Relaxed structures from a DFT study of Bi on S's site in Sb2S3 (Pnma)

They can include metastable forms and reference structures, such as a clean host or a free molecule. Learned potentials proposed many of the starting structures, and made any amorphous part.

A periodic cell (BiS35Sb24, charge +5), relaxed in r2SCAN+rVV10 with forces of up to 0.12 eV/Å left:
60
Lattice="0 0 -11.2231 0 -11.4668 0 -11.522 0 0" pbc="T T T"
Sb -2.044 -6.754 -10.426
Sb -9.486 -6.746 -10.406
S -1.898 -1.35 -10.156
S -5.784 -1.44 -10.146
S -9.655 -1.349 -10.12
Sb -5.773 -6.787 -10.037
S -5.757 -9.256 -9.59
S -9.536 -9.132 -9.629
S -1.997 -9.137 -9.644
Sb -0.015 -2.803 -9.43
S -0.034 -6.083 -8.853
Sb -7.731 -2.542 -8.887
Sb -3.811 -2.522 -8.913
S -3.799 -6.361 -8.495
S -7.729 -6.347 -8.492
Sb -0.003 -8.457 -8.045
S -7.703 -0.54 -7.309
S -3.827 -0.524 -7.314
Sb -3.829 -8.653 -6.965
S -11.39 -11.135 -6.914
Sb -7.709 -8.642 -6.928
S -5.75 -3.456 -6.612
S -9.651 -3.382 -6.598
S -1.828 -3.367 -6.611
S -9.855 -7.557 -6.069
S -1.646 -7.699 -6.024
S -5.75 -7.315 -5.929
Sb -5.77 -1.16 -5.676
Sb -9.462 -1.236 -5.427
Sb -2.061 -1.244 -5.429
Bi -11.424 -9.496 -4.993
Sb -11.506 -4.558 -4.947
Sb -7.63 -4.608 -4.909
Sb -3.823 -4.617 -4.898
S -7.781 -9.953 -4.542
S -3.858 -9.933 -4.481
S -3.836 -2.351 -3.857
S -11.516 -2.379 -3.774
S -7.633 -2.37 -3.838
Sb -5.845 -8.828 -3.447
S -5.721 -5.21 -3.163
S -9.57 -5.261 -3.118
S -1.927 -5.252 -3.115
Sb -2.232 -8.625 -2.818
Sb -9.429 -8.547 -2.679
S -5.814 -10.969 -1.87
S -9.62 -10.877 -1.871
S -1.877 -10.898 -1.92
Sb -9.498 -3.209 -1.707
Sb -1.988 -3.193 -1.696
Sb -5.742 -3.259 -1.483
S -3.928 -8.07 -1.107
S -7.635 -8.025 -1.053
S -11.508 -7.976 -1.043
S -11.502 -4.246 -0.37
S -7.658 -4.326 -0.277
S -3.807 -4.308 -0.25
Sb -7.599 -10.395 -0.067
Sb -3.997 -10.4 -0.123
Sb -0.022 -10.33 -0.126

A periodic cell (BiS71Sb48, charge +5), relaxed in r2SCAN+rVV10:
120
Lattice="0 11.4668 -11.2231 0 -11.4668 -11.2231 -11.522 0 -11.2231" pbc="T T T"
S -11.481 0.381 -29.335
Sb -9.427 -1.158 -27.853
Bi -11.507 2.145 -27.526
Sb -11.511 -4.482 -27.323
S -7.706 1.57 -26.946
S -7.622 -2.286 -26.302
S -9.584 -5.182 -25.564
S -9.615 6.171 -25.561
Sb -9.402 2.787 -25.127
S -5.788 0.52 -24.298
S -9.646 0.537 -24.219
Sb -9.585 -3.147 -24.054
Sb -5.755 -3.219 -23.985
S -7.659 3.42 -23.479
S -11.499 3.437 -23.404
S -11.519 -4.218 -22.828
S -11.521 7.183 -22.764
S -7.682 7.177 -22.765
S -7.683 -4.299 -22.731
Sb -3.868 1.094 -22.706
Sb -7.607 1.144 -22.344
Sb -9.543 -6.829 -21.939
Sb -9.613 4.616 -21.518
Sb -5.672 4.638 -21.465
S -9.587 -1.435 -21.427
S -5.734 -1.431 -21.397
S -1.843 -1.341 -21.292
S -9.667 10.122 -21.302
S -9.615 -9.123 -20.918
S -1.941 2.342 -20.908
S -5.786 2.254 -20.765
S -9.562 2.279 -20.691
Sb -11.515 8.603 -20.63
Sb -11.513 -2.559 -20.201
Sb -7.669 -2.582 -20.193
Sb -3.784 -2.488 -20.101
Sb -7.73 8.975 -20.097
S -7.772 -6.388 -19.901
S -3.768 5.103 -19.882
S -3.889 -6.242 -19.843
S -7.664 5.237 -19.835
S -7.715 -0.539 -18.65
S -3.889 -0.489 -18.535
S -7.637 10.973 -18.53
Sb -7.686 3.125 -18.376
Sb -3.835 2.994 -18.288
Sb -7.7 -8.551 -18.179
S -9.605 -3.498 -17.876
S -5.796 -3.447 -17.833
S -1.861 -3.3 -17.808
S -5.723 8.02 -17.837
S -9.647 8.169 -17.799
S -9.807 -7.468 -17.279
S -1.733 3.995 -17.268
S -5.807 -7.212 -17.166
S -1.931 -7.187 -17.164
S -5.73 4.243 -17.155
S -9.622 4.274 -17.166
Sb -9.631 -1.228 -16.906
Sb -5.849 -1.149 -16.925
Sb -5.671 10.31 -16.91
Sb -2.092 -1.168 -16.629
Sb -11.521 -4.604 -16.164
Sb -7.615 -4.59 -16.116
Sb -3.798 -4.558 -16.075
Sb -7.7 6.907 -16.083
Sb -3.889 6.859 -16.106
S -3.836 -10.03 -15.871
S -7.722 1.435 -15.866
S -3.853 1.555 -15.692
S -11.517 -2.374 -15.114
S -7.724 -2.367 -15.055
S -3.885 -2.277 -15.083
S -3.796 9.091 -15.055
S -0.001 -2.264 -14.996
Sb -5.694 -8.873 -14.607
Sb -1.94 -8.872 -14.621
Sb -9.616 2.601 -14.634
Sb -5.878 2.594 -14.587
S -5.703 -5.209 -14.357
S -5.802 6.246 -14.35
S -1.926 -5.184 -14.338
S -1.906 6.176 -14.338
Sb -2.232 2.695 -13.997
S -1.938 -10.973 -13.162
S -9.618 0.5 -13.166
S -5.786 0.506 -13.069
Sb -9.51 -3.224 -12.973
S -1.859 0.501 -13.009
Sb -2.015 8.249 -12.975
Sb -5.766 -3.22 -12.751
Sb -1.938 -3.148 -12.821
S -0.026 -8.001 -12.377
S -3.882 -8.04 -12.322
S -7.666 3.424 -12.313
S -3.89 3.393 -12.29
S -3.84 -4.305 -11.503
Sb -7.702 1.092 -11.478
S -3.834 7.186 -11.54
Sb -0.009 -10.328 -11.447
Sb -0.022 1.14 -11.181
Sb -3.974 1.136 -11.128
Sb -1.978 -6.868 -10.774
Sb -5.895 4.616 -10.27
Sb -1.964 4.623 -10.279
S -5.782 -1.439 -10.17
S -1.925 -1.442 -10.201
S -5.756 2.233 -9.556
S -1.977 2.272 -9.494
S -0.004 -6.06 -9.058
Sb -3.841 -2.579 -8.96
S -0.025 5.178 -8.635
Sb -0.005 -8.318 -8.15
S -3.806 -0.54 -7.424
S 0 -0.547 -7.412
Sb -3.852 3.116 -7.139
Sb -0.014 3.067 -7.073
S -1.909 -3.5 -6.653
Sb -1.885 -1.227 -5.689
S -0.014 1.459 -4.643

A periodic cell (BiS35Sb24, charge +7), relaxed in HSE06 with forces of up to 0.15 eV/Å left:
60
Lattice="0 0 -11.2231 0 -11.4668 0 -11.522 0 0" pbc="T T T"
Sb -9.435 -6.676 -10.312
Sb -2.073 -6.693 -10.321
Sb -5.754 -6.76 -10.07
S -9.644 -1.351 -10.113
S -5.745 -1.385 -10.113
S -1.88 -1.354 -10.122
S -5.77 -9.245 -9.721
S -1.885 -9.074 -9.598
S -9.645 -9.039 -9.578
Sb -0.002 -2.772 -9.378
Sb -7.715 -2.491 -8.89
Sb -3.794 -2.495 -8.915
S -0.045 -6.176 -8.724
S -7.662 -6.372 -8.519
S -3.821 -6.403 -8.473
Sb -0.011 -8.535 -8.08
S -11.468 -10.908 -7.342
S -7.709 -0.555 -7.242
S -3.815 -0.557 -7.241
Sb -3.818 -8.735 -6.963
Sb -7.647 -8.854 -6.941
S -9.627 -3.469 -6.58
S -1.823 -3.445 -6.567
S -5.756 -3.433 -6.535
S -9.92 -7.909 -6.177
S -1.522 -7.972 -6.083
S -5.745 -7.347 -5.968
Sb -5.771 -1.123 -5.658
Sb -9.474 -1.403 -5.388
Sb -2.045 -1.345 -5.433
Bi -11.332 -9.887 -5.073
Sb -7.565 -4.567 -4.921
Sb 0 -4.631 -4.854
Sb -3.838 -4.568 -4.846
S -7.685 -9.964 -4.628
S -3.882 -9.851 -4.465
S -3.753 -2.282 -3.86
S -7.735 -2.319 -3.848
S -11.481 -2.455 -3.75
Sb -5.878 -8.667 -3.587
S -1.939 -5.229 -3.068
S -5.727 -5.054 -3.13
S -9.558 -5.289 -3.044
Sb -2.197 -8.609 -2.844
Sb -9.603 -8.268 -2.604
S -1.81 -10.882 -2.029
S -9.641 -10.736 -1.99
S -5.889 -10.875 -1.891
Sb -9.522 -3.268 -1.615
Sb -1.957 -3.205 -1.628
Sb -5.734 -3.166 -1.385
S -3.834 -8.036 -1.093
S -0.011 -7.958 -1.028
S -7.754 -7.947 -1.002
Sb -0.032 -10.367 -0.288
S -11.516 -4.254 -0.269
Sb -7.691 -10.364 -0.235
Sb -4.141 -10.347 -0.159
S -7.62 -4.274 -0.218
S -3.824 -4.253 -0.22

A periodic cell (BiS35Sb24, charge +6, net moment 1 μB), relaxed in HSE06 with forces of up to 0.17 eV/Å left:
60
Lattice="0 0 -11.2231 0 -11.4668 0 -11.522 0 0" pbc="T T T"
Sb -9.469 -6.708 -10.248
Sb -5.764 -6.67 -10.213
Sb -1.902 -6.744 -10.167
S -1.928 -1.528 -10.226
S -9.617 -1.314 -10.207
S -5.744 -1.324 -10.173
S -5.781 -9.092 -9.758
S -9.57 -9.082 -9.665
S -1.872 -9.044 -9.405
Sb -3.898 -2.61 -8.975
Sb -11.44 -2.543 -8.979
Sb -7.689 -2.426 -9.035
S -7.629 -6.262 -8.552
S -3.894 -6.253 -8.552
S -11.425 -6.236 -8.576
Sb -11.434 -8.456 -7.459
S -3.74 -0.669 -7.357
S -7.69 -0.603 -7.304
S -0.071 -0.59 -7.323
Sb -3.86 -8.479 -7.219
Sb -7.651 -8.423 -6.944
S -1.888 -3.736 -6.867
S -5.753 -3.566 -6.635
S -9.577 -3.512 -6.61
S -1.864 -7.614 -6
S -9.603 -7.322 -5.958
S -5.698 -7.249 -5.901
Sb -1.897 -1.608 -5.819
Sb -9.553 -1.269 -5.603
Sb -5.72 -1.298 -5.619
Sb -3.988 -4.647 -5.08
Sb -11.33 -4.665 -5.046
S -4.102 -10.193 -4.802
Sb -7.657 -4.641 -4.822
S -7.61 -9.906 -4.462
Bi -1.659 -10.069 -4.228
S -0.116 -2.451 -4.007
S -3.703 -2.416 -4.047
S -7.674 -2.357 -3.898
Sb -5.67 -8.824 -3.348
S -5.712 -5.169 -3.155
S -9.6 -5.218 -3.14
Sb -9.349 -8.755 -3.037
S -1.861 -5.277 -3.034
Sb -1.855 -7.59 -2.503
S -9.716 -10.896 -1.884
S -1.903 -11.022 -1.813
S -5.653 -10.86 -1.801
Sb -9.596 -3.193 -1.649
Sb -5.719 -3.165 -1.642
S -7.719 -8.002 -1.277
Sb -1.887 -3.09 -1.206
S -11.502 -7.856 -0.969
S -3.754 -7.873 -0.996
S -7.646 -4.178 -0.397
S -3.857 -4.292 -0.269
S -11.441 -4.268 -0.214
Sb -11.463 -10.264 -0.136
Sb -3.822 -10.264 -0.147
Sb -7.577 -10.208 -0.094

A periodic cell (BiS35Sb24, charge +5), relaxed in HSE06 with forces of up to 0.25 eV/Å left:
60
Lattice="0 0 -11.2231 0 -11.4668 0 -11.522 0 0" pbc="T T T"
Sb -9.478 -6.716 -10.26
Sb -5.76 -6.674 -10.218
Sb -1.903 -6.744 -10.173
S -1.933 -1.516 -10.218
S -9.611 -1.326 -10.249
S -5.76 -1.337 -10.212
S -5.783 -9.106 -9.756
S -9.576 -9.094 -9.673
S -1.872 -9.048 -9.408
Sb -7.695 -2.42 -9.055
Sb -11.441 -2.5 -8.952
Sb -3.904 -2.568 -8.941
S -7.634 -6.284 -8.561
S -3.896 -6.255 -8.555
S -11.423 -6.232 -8.581
Sb -11.444 -8.45 -7.463
S -3.799 -0.635 -7.364
S -7.688 -0.607 -7.318
S -0.01 -0.575 -7.341
Sb -3.853 -8.482 -7.208
Sb -7.653 -8.44 -6.944
S -1.885 -3.596 -6.795
S -5.754 -3.569 -6.639
S -9.578 -3.515 -6.614
S -1.861 -7.608 -6.007
S -9.601 -7.336 -5.959
S -5.705 -7.256 -5.906
Sb -1.901 -1.451 -5.723
Sb -9.558 -1.271 -5.618
Sb -5.711 -1.301 -5.629
Sb -3.971 -4.621 -5.069
Sb -11.341 -4.647 -5.038
S -4.087 -10.182 -4.807
Sb -7.654 -4.652 -4.823
S -7.604 -9.895 -4.449
Bi -1.627 -10.169 -4.234
S -0.071 -2.466 -3.983
S -3.749 -2.424 -4.017
S -7.679 -2.385 -3.888
Sb -5.649 -8.817 -3.351
S -5.715 -5.213 -3.165
S -9.592 -5.258 -3.147
Sb -9.35 -8.735 -3.03
S -1.871 -5.26 -3.033
Sb -1.876 -7.598 -2.547
S -9.72 -10.887 -1.894
S -1.909 -11.052 -1.816
S -5.651 -10.857 -1.806
Sb -9.584 -3.227 -1.666
Sb -5.715 -3.205 -1.656
S -7.713 -8.006 -1.264
Sb -1.881 -3.106 -1.218
S -3.753 -7.865 -0.974
S -0.001 -7.855 -0.973
S -7.641 -4.22 -0.396
S -3.846 -4.301 -0.271
S -11.444 -4.283 -0.228
Sb -11.468 -10.262 -0.14
Sb -3.833 -10.26 -0.142
Sb -7.579 -10.222 -0.089

A periodic cell (BiS35Sb24, charge +4, net moment 1 μB), relaxed in HSE06:
60
Lattice="0 0 -11.2231 0 -11.4668 0 -11.522 0 0" pbc="T T T"
Sb -0.009 -10.144 -10.965
Sb -9.616 -6.817 -10.434
Sb -1.913 -6.818 -10.42
Sb -5.772 -6.692 -10.287
S -9.603 -1.426 -10.265
S -1.947 -1.421 -10.27
S -5.776 -1.341 -10.193
S -5.77 -9.203 -9.711
S -9.588 -9.121 -9.517
S -1.95 -9.117 -9.503
Sb -7.699 -2.513 -9.031
Sb -3.836 -2.502 -9.033
Sb -0.01 -2.499 -9.042
S -7.644 -6.328 -8.675
S -3.896 -6.318 -8.675
S -0.004 -6.223 -8.731
S -0.005 -0.52 -7.49
S -7.71 -0.54 -7.397
S -3.806 -0.529 -7.402
Sb -11.519 -8.247 -7.303
Sb -7.676 -8.349 -6.957
Sb -3.83 -8.341 -6.98
S -9.637 -3.511 -6.671
S -1.856 -3.515 -6.659
S -5.75 -3.42 -6.624
S -9.637 -7.193 -5.981
S -1.874 -7.216 -5.968
S -5.747 -7.126 -5.892
Sb -9.517 -1.253 -5.862
Sb -1.991 -1.244 -5.875
Sb -5.756 -1.249 -5.525
Sb -11.5 -4.673 -4.878
Sb -7.623 -4.545 -4.922
Sb -3.851 -4.543 -4.924
S -7.731 -9.795 -4.497
S -3.849 -9.788 -4.496
S -7.697 -2.284 -3.966
S -3.815 -2.286 -3.962
Bi 0 -11.198 -3.686
S -11.505 -2.493 -3.708
Sb -5.79 -8.733 -3.327
S -9.529 -5.276 -3.153
S -1.962 -5.27 -3.154
S -5.748 -5.158 -3.169
Sb -2.114 -8.652 -2.985
Sb -9.471 -8.649 -2.975
S -9.668 -10.896 -1.882
S -1.865 -10.89 -1.898
S -5.782 -10.834 -1.815
Sb -9.579 -3.291 -1.626
Sb -1.905 -3.284 -1.631
Sb -5.744 -3.219 -1.596
S -7.783 -8.01 -1.137
S -3.766 -8.015 -1.132
S -0.007 -7.972 -0.902
S -11.501 -4.316 -0.342
S -7.597 -4.298 -0.287
S -3.879 -4.291 -0.294
Sb -7.557 -10.245 -0.035
Sb -3.999 -10.244 -0.034

A periodic cell (BiS35Sb24, charge +3), relaxed in HSE06:
60
Lattice="0 0 -11.2231 0 -11.4668 0 -11.522 0 0" pbc="T T T"
Sb -3.717 -10.312 -11.199
Sb -1.919 -6.999 -10.582
Sb -9.657 -6.867 -10.411
Sb -5.76 -6.821 -10.338
S -1.933 -1.567 -10.214
S -9.586 -1.468 -10.175
S -5.781 -1.435 -10.213
S -5.836 -9.204 -9.658
S -1.893 -9.164 -9.448
S -9.56 -9.127 -9.387
Sb -7.674 -2.528 -8.974
Sb -3.899 -2.571 -8.901
Sb -11.418 -2.564 -8.837
S -11.454 -6.287 -8.707
S -7.621 -6.283 -8.664
S -3.918 -6.303 -8.738
Sb -11.229 -8.423 -7.515
S -7.634 -0.593 -7.369
S -3.811 -0.584 -7.429
S -0.008 -0.539 -7.41
Sb -3.89 -8.313 -7.188
Sb -7.577 -8.289 -7.133
S -1.927 -3.488 -6.698
S -9.581 -3.435 -6.688
S -5.706 -3.457 -6.624
S -9.54 -7.365 -5.968
S -2 -7.237 -6.023
S -5.703 -7.208 -5.833
Sb -1.876 -1.259 -5.696
Sb -5.705 -1.162 -5.659
Sb -9.534 -1.25 -5.623
Sb -3.907 -4.378 -5.075
Sb -11.394 -4.629 -4.942
Sb -7.651 -4.613 -4.778
S -3.886 -10.175 -4.674
S -7.591 -10.035 -4.454
S -11.51 -2.393 -3.97
S -7.676 -2.306 -3.932
S -3.799 -2.259 -3.924
Bi -1.501 -9.676 -3.776
Sb -2.922 -7.166 -3.622
Sb -5.667 -8.994 -3.329
S -5.776 -5.17 -3.151
S -9.56 -5.232 -3.139
Sb -9.337 -8.969 -2.984
S -1.585 -5.246 -3.042
S -9.726 -11.074 -1.833
S -1.853 -11.071 -1.657
S -5.607 -10.992 -1.746
Sb -9.582 -3.226 -1.59
Sb -5.737 -3.202 -1.626
S -7.764 -8.188 -1.2
Sb -1.872 -3.076 -1.191
S -11.489 -8.054 -0.928
S -3.753 -8.038 -0.931
S -3.829 -4.354 -0.358
S -7.654 -4.265 -0.356
S -11.43 -4.314 -0.226
Sb -7.421 -10.408 -0.082
Sb -11.453 -10.343 -0.018

A periodic cell (BiS35Sb24, charge +2, net moment 1 μB), relaxed in HSE06 with forces of up to 0.10 eV/Å left:
60
Lattice="0 0 -11.2231 0 -11.4668 0 -11.522 0 0" pbc="T T T"
Sb 0.001 -10.339 -11.195
Sb -3.911 -10.2 -11.201
Sb -1.879 -6.934 -10.574
Sb -9.582 -6.883 -10.451
Sb -5.672 -6.844 -10.45
S -1.924 -1.464 -10.163
S -9.589 -1.441 -10.155
S -5.769 -1.413 -10.155
S -5.683 -9.179 -9.575
S -1.932 -9.13 -9.475
S -9.591 -9.093 -9.362
Sb -11.514 -2.524 -8.924
Sb -7.675 -2.518 -8.907
Sb -3.844 -2.541 -8.937
S -3.857 -6.244 -8.757
S -7.595 -6.306 -8.726
S -0.008 -6.244 -8.735
Sb -11.383 -8.323 -7.477
S -3.823 -0.564 -7.37
S -0.009 -0.548 -7.357
Sb -3.934 -8.261 -7.301
S -7.668 -0.549 -7.345
Sb -7.661 -8.26 -7.153
S -1.897 -3.523 -6.665
S -9.575 -3.458 -6.606
S -5.734 -3.442 -6.587
S -1.975 -7.181 -6.069
S -9.612 -7.292 -5.968
S -5.747 -7.164 -5.908
Sb -1.945 -1.289 -5.734
Sb -9.55 -1.233 -5.632
Sb -5.763 -1.204 -5.615
Sb -7.621 -4.552 -4.878
Sb -11.455 -4.572 -4.842
Sb -3.826 -4.542 -4.843
S -4.013 -10.007 -4.56
S -7.761 -9.96 -4.463
Bi -0.544 -10.403 -3.935
S -11.512 -2.325 -3.881
S -7.668 -2.3 -3.905
S -3.798 -2.284 -3.893
Sb -2.452 -8.213 -3.846
Sb -5.843 -8.88 -3.344
S -9.558 -5.218 -3.123
S -5.736 -5.172 -3.115
S -1.871 -5.158 -3.113
Sb -9.492 -8.863 -3.013
S -1.643 -11.116 -1.771
S -9.57 -10.962 -1.684
S -5.795 -10.876 -1.728
Sb -9.562 -3.244 -1.584
Sb -5.729 -3.206 -1.574
Sb -1.873 -3.18 -1.566
S -7.766 -8.079 -1.002
S -3.794 -7.996 -0.991
S -11.481 -8.053 -0.913
S -11.477 -4.279 -0.305
S -7.636 -4.287 -0.314
S -3.822 -4.276 -0.312
Sb -7.637 -10.356 -0.033

A periodic cell (BiS35Sb24, charge +1), relaxed in HSE06 with forces of up to 0.10 eV/Å left:
60
Lattice="0 0 -11.2231 0 -11.4668 0 -11.522 0 0" pbc="T T T"
Sb -3.907 -10.138 -11.174
Sb -1.861 -6.901 -10.496
Sb -9.523 -6.877 -10.426
Sb -5.691 -6.845 -10.446
S -9.612 -1.455 -10.166
S -5.798 -1.452 -10.188
S -1.956 -1.461 -10.177
S -5.605 -9.16 -9.491
S -1.902 -9.108 -9.433
S -9.582 -9.056 -9.281
Sb -3.873 -2.563 -8.964
Sb -7.7 -2.553 -8.932
Sb -0.023 -2.528 -8.946
S -7.563 -6.292 -8.658
S -3.816 -6.223 -8.699
S -0.008 -6.229 -8.669
Sb -11.389 -8.325 -7.458
S -7.691 -0.582 -7.375
S -3.883 -0.594 -7.409
S -0.029 -0.567 -7.369
Sb -3.886 -8.246 -7.293
Sb -7.64 -8.275 -7.142
S -1.937 -3.56 -6.678
S -9.603 -3.489 -6.634
S -5.761 -3.475 -6.605
S -1.951 -7.175 -5.989
S -9.579 -7.307 -5.929
S -5.732 -7.191 -5.864
Sb -9.587 -1.261 -5.665
Sb -1.999 -1.321 -5.742
Sb -5.795 -1.23 -5.648
Sb -11.495 -4.579 -4.869
Sb -7.655 -4.578 -4.875
Sb -3.856 -4.576 -4.858
S -7.762 -10.046 -4.496
S -4.014 -10.029 -4.526
Bi -0.386 -10.415 -4.068
S -7.694 -2.321 -3.919
S -3.856 -2.329 -3.893
S -0.01 -2.332 -3.911
Sb -2.36 -8.312 -3.816
Sb -5.883 -8.883 -3.39
Sb -9.551 -8.806 -3.191
S -9.592 -5.206 -3.133
S -5.771 -5.196 -3.116
S -1.894 -5.164 -3.125
S -1.524 -11.039 -1.847
S -9.498 -10.855 -1.68
S -5.804 -10.838 -1.682
Sb -9.585 -3.232 -1.601
Sb -5.749 -3.212 -1.597
Sb -1.895 -3.176 -1.597
S -11.433 -7.995 -0.885
S -3.805 -7.939 -0.946
S -7.666 -7.992 -0.812
S -11.503 -4.27 -0.327
S -7.663 -4.294 -0.331
S -3.831 -4.278 -0.344
Sb -11.466 -10.31 -0.047
Sb -7.632 -10.304 -0.003

A periodic cell (BiS35Sb24, net moment 1 μB), relaxed in HSE06:
60
Lattice="0 0 -11.2231 0 -11.4668 0 -11.522 0 0" pbc="T T T"
Sb -7.69 -10.236 -11.15
Sb -3.869 -10.236 -11.15
Sb -0.015 -10.189 -11.197
Sb -9.591 -6.862 -10.42
Sb -5.763 -6.867 -10.369
Sb -1.935 -6.864 -10.414
S -9.626 -1.475 -10.206
S -5.79 -1.476 -10.219
S -1.954 -1.482 -10.206
S -9.638 -9.093 -9.409
S -1.895 -9.095 -9.398
S -5.762 -9.086 -9.321
Sb -7.702 -2.561 -8.976
Sb -3.873 -2.569 -8.981
Sb -0.025 -2.589 -8.987
S -0.004 -6.165 -8.694
S -7.71 -6.218 -8.638
S -3.812 -6.215 -8.631
S -7.682 -0.585 -7.433
S -3.873 -0.592 -7.436
S -0.016 -0.632 -7.433
Sb -11.5 -8.171 -7.224
Sb -7.665 -8.228 -7.175
Sb -3.834 -8.232 -7.181
S -9.596 -3.537 -6.686
S -1.935 -3.54 -6.693
S -5.767 -3.474 -6.647
S -9.591 -7.161 -5.891
S -5.752 -7.191 -5.884
S -1.894 -7.2 -5.87
Sb -9.587 -1.297 -5.726
Sb -1.967 -1.302 -5.736
Sb -5.776 -1.225 -5.699
Sb -11.516 -4.595 -4.906
Sb -7.67 -4.585 -4.909
Sb -3.845 -4.592 -4.902
Bi -0.024 -10.266 -4.626
S -7.666 -10.032 -4.497
S -3.925 -10.048 -4.496
S -0.007 -2.322 -3.973
S -7.69 -2.331 -3.946
S -3.849 -2.335 -3.948
Sb -5.791 -8.943 -3.297
Sb -9.463 -8.804 -3.238
Sb -2.121 -8.83 -3.241
S -9.602 -5.182 -3.165
S -5.758 -5.198 -3.154
S -1.914 -5.183 -3.163
S -9.567 -10.804 -1.678
S -1.978 -10.815 -1.671
S -5.775 -10.868 -1.645
Sb -9.591 -3.203 -1.646
Sb -5.75 -3.216 -1.642
Sb -1.91 -3.204 -1.644
S -0.008 -7.952 -0.938
S -7.631 -7.967 -0.821
S -3.9 -7.969 -0.824
S -11.509 -4.278 -0.391
S -7.674 -4.282 -0.386
S -3.823 -4.285 -0.385

A periodic cell (BiS35Sb24, charge -1), relaxed in HSE06 with forces of up to 0.10 eV/Å left:
60
Lattice="0 0 -11.2231 0 -11.4668 0 -11.522 0 0" pbc="T T T"
Sb -3.851 -10.227 -11.154
Sb -0.032 -10.167 -11.154
Sb -7.72 -10.225 -11.118
Sb -5.751 -6.895 -10.426
Sb -9.656 -6.818 -10.336
Sb -1.842 -6.813 -10.333
S -9.617 -1.499 -10.218
S -5.783 -1.5 -10.234
S -1.946 -1.501 -10.215
S -9.624 -9.101 -9.41
S -1.904 -9.102 -9.427
S -5.746 -9.048 -9.273
Sb -7.695 -2.58 -8.993
Sb -3.867 -2.583 -8.994
Sb -0.017 -2.64 -9.011
S -11.519 -6.097 -8.724
S -7.725 -6.189 -8.634
S -3.774 -6.191 -8.628
S -0.009 -0.658 -7.454
S -7.675 -0.598 -7.461
S -3.866 -0.603 -7.46
Sb -7.665 -8.198 -7.194
Sb -3.831 -8.2 -7.193
Sb -11.502 -8.344 -6.954
S -9.593 -3.547 -6.703
S -5.76 -3.479 -6.663
S -1.923 -3.549 -6.709
S -5.745 -7.182 -5.892
S -9.577 -7.158 -5.846
S -1.899 -7.167 -5.836
Sb -9.601 -1.294 -5.74
Sb -1.938 -1.299 -5.748
Sb -5.772 -1.222 -5.728
Sb -11.512 -4.611 -4.953
Sb -7.671 -4.594 -4.919
Sb -3.839 -4.596 -4.909
Bi -0.012 -10.283 -4.621
S -7.66 -10.068 -4.507
S -3.914 -10.067 -4.503
S -7.679 -2.335 -3.97
S -3.848 -2.336 -3.967
S -0.001 -2.33 -4.017
Sb -5.788 -9.003 -3.251
Sb -2.112 -8.847 -3.257
Sb -9.447 -8.859 -3.225
S -9.597 -5.169 -3.182
S -5.753 -5.192 -3.165
S -1.905 -5.168 -3.179
Sb -9.573 -3.181 -1.678
Sb -5.741 -3.2 -1.656
Sb -1.911 -3.179 -1.675
S -5.773 -10.92 -1.643
S -9.541 -10.82 -1.63
S -1.986 -10.813 -1.649
S -11.517 -7.954 -0.93
S -7.598 -7.981 -0.82
S -3.93 -7.978 -0.848
S -7.668 -4.272 -0.415
S -3.812 -4.274 -0.414
S -11.501 -4.242 -0.434

A periodic cell (BiS35Sb24, charge +7), relaxed in DD-RSH-CAM:
60
Lattice="0 0 -11.2231 0 -11.4668 0 -11.522 0 0" pbc="T T T"
Sb -9.454 -6.689 -10.331
Sb -2.076 -6.703 -10.346
Sb -5.764 -6.763 -10.071
S -9.647 -1.353 -10.116
S -5.748 -1.392 -10.111
S -1.881 -1.355 -10.135
S -5.776 -9.248 -9.712
S -1.894 -9.078 -9.584
S -9.639 -9.048 -9.57
Sb -0.005 -2.778 -9.382
Sb -7.721 -2.493 -8.886
Sb -3.79 -2.5 -8.914
S -0.043 -6.171 -8.739
S -7.673 -6.379 -8.512
S -3.827 -6.404 -8.48
Sb -0.01 -8.525 -8.073
S -11.468 -10.907 -7.356
S -7.712 -0.546 -7.242
S -3.807 -0.549 -7.247
Sb -3.817 -8.725 -6.975
Sb -7.657 -8.811 -6.945
S -9.628 -3.461 -6.574
S -1.822 -3.443 -6.569
S -5.752 -3.421 -6.54
S -9.936 -7.899 -6.168
S -1.53 -7.959 -6.087
S -5.735 -7.329 -5.961
Sb -5.763 -1.109 -5.661
Sb -9.47 -1.385 -5.392
Sb -2.035 -1.34 -5.433
Bi -11.359 -9.898 -5.083
Sb -11.517 -4.637 -4.85
Sb -7.573 -4.565 -4.913
Sb -3.843 -4.564 -4.859
S -7.705 -9.92 -4.593
S -3.877 -9.847 -4.453
S -3.753 -2.276 -3.863
S -7.731 -2.308 -3.849
S -11.486 -2.453 -3.748
Sb -5.866 -8.641 -3.585
S -9.551 -5.284 -3.057
S -1.943 -5.239 -3.073
S -5.727 -5.056 -3.131
Sb -2.176 -8.61 -2.839
Sb -9.592 -8.325 -2.632
S -1.832 -10.889 -2.001
S -9.645 -10.761 -1.97
S -5.87 -10.889 -1.894
Sb -9.519 -3.264 -1.625
Sb -1.956 -3.211 -1.636
Sb -5.736 -3.167 -1.383
S -3.828 -8.04 -1.09
S -7.75 -7.963 -1.019
S -0.006 -7.967 -1.01
Sb -0.033 -10.374 -0.26
S -11.512 -4.26 -0.276
Sb -7.655 -10.372 -0.219
Sb -4.119 -10.362 -0.165
S -7.623 -4.28 -0.215
S -3.824 -4.261 -0.217
